Computed values

L10 FeNi by EAM (force field) -> atomic volume 11.3 Å³ per atom [observed: volume 11.49 Å³/atom (diffraction)]
Ca2O6PbZr in R3, Se replacing O (Se(O)) (site 1 of 2), 1 out of 24 by PBEsol -> substitutional energy 4.42 eV
O10SSeSn2 in C2 by MACE-MPA-0 (machine-learned potential) -> S-wave velocity of the polycrystalline material 2.657 km s⁻¹, θD^el 360.7 K
O4TlW in Cmmm by AM05 -> atomic volume 14.4 Å³ per atom
Zn3V2O8 in Cmce, Sn substituting for V, 1 in 4 by vdW-DF2 (remark: doubtful: it includes the strain energy of another functional's geometry) -> substitutional energy 5.95 eV
AuZn5 in P2_1/m by HSE06 -> calculated energy gap 0.00 eV
In2SnTeO8 in Cmmm, (010) surface, 10.5 Å film by HSE12s+SOC -> electron affinity (EA) 5.70 eV
InMgPt (100) surface in I4mm, film thickness 8.7 Å by r2SCAN -> electronic density of states near the Fermi level (within about 0.2 eV) 0.324 states/eV per atom
Cu3AsSe4 in I-42m, Cd substituting for As, 1 in 4 by HSE06 (remark: doubtful: it includes the strain energy of another functional's geometry) -> substitutional energy 0.45 eV
AuNi2Zn, (100) thin film, thickness t ≈ 8 Å (ordered-cell indices), Ag substitution at the outermost Au sites by HSE06 (remark: doubtful: the cells may be in different spin or electronic states, so their differences needn't come from the stated change) -> electronic density of states near the Fermi level (within about 0.2 eV) 0.278 states/eV per atom
Ba2HgPSb in P2_1/m by TASK -> directional harmonic mean hole mass ⟨1/mh*⟩⁻¹ 0.201 m0
orthorhombic LaGaO3 in Pnma, Al substituting for Ga, 12.5% Al by PBEsol -> calculated widest gap in the density of states around EF 3.875 eV, calculated HOMO-LUMO energy gap ΔEHL 3.875 eV [observed: undoped LaGaO3 (Pnma): band gap 4.4 eV]
BaAuSn in P63/mmc, Pb substituting for Sn, 1 in 8 by HSE06 -> electronic density of states near the Fermi level (within about 0.4 eV) 0.746 states/eV per atom
Ni3Sc2Ti in P6_3/mmc by PBEsol -> volumetric mass density 6.022 g cm⁻³, mean nearest-neighbour (NN) spacing 2.566 Å, unit-cell edge length a 5.059 Å, unit-cell parameter c 7.808 Å, average distance d_avg from Ti to the 6 nearest atoms 2.475 Å
Ga6SSe3Te2 in Cm, 2D sheet, 2 ML by HSE06+D3(BJ) -> calculated smallest direct gap 2.332 eV
zirconium titanate (010) surface in P2/c, film thickness 5.1 Å by PBEsol+U -> electron affinity (EA) 3.99 eV
CoPRh in P4/nmm by r2SCAN -> unit-cell edge length a 3.515 Å, unit-cell parameter c 5.708 Å
Al2AsP (100) surface in Pca2_1, film thickness 3.4 Å by PBEsol -> calculated smallest direct gap 2.131 eV
AsCdPSn in I2_12_12_1 by r2SCAN+rVV10 -> atomic volume 26.6 Å³ per atom
GeSiSn (010) surface in Imma, 6.3 Å thick hydrogen-passivated film by GAM -> ionization energy 3.98 eV
Cr5Ir in P4/mmm, (110) surface, 4.0 Å film by PBEsol (remark: doubtful) -> magnetic moment per atom 0.25 μ_B/atom
dizirconium silicide in I4/mcm, Sb replacing Si (Sb(Si)), 1 out of 8 by HSE06 -> electronic density of states near the Fermi level (within about 0.4 eV) 0.359 states/eV per atom
Al3Au7 in P6_3mc, Hg replacing Al (Hg(Al)), 1 out of 12 by r2SCAN -> unit-cell edge length a 8.290 Å, unit-cell parameter c 5.911 Å, ⟨dNN⟩ (dopant site, 8-fold coordination) 2.864 Å, relative change in volume per atom 0.786 %
Ba2H2Te in I4/mmm by HSE06 -> atomic volume 26.8 Å³ per atom